With WC, we obtain for ordered Si0.5Ge0.5 (P-3m1, trigonal) (-1.5% [0001] uniaxial strain) a harmonic mean of the directional hole effective masses of 0.177 mₑ.
Calculations on CdZn2SSe2 (Cm) (-1% uniaxial strain along [100]) with DFT (PBE) yield a longest Cd–neighbour distance in the first coordination sphere of 2.659 Å and a mean ε_trans of 0.272 %.
Calculations on rutile-type manganous fluoride with PBE+U yield a maximum spin magnetic moment on a single atom of 4.563 μB. In experiments on it, the ordered moment is 5.12 μB (for Mn, neutron powder diffraction).
Calculations on hexagonal lithium iodide (-2.25% (0001) biaxial strain) with GLLB-SC yield an electron band mass of 0.35 mₑ.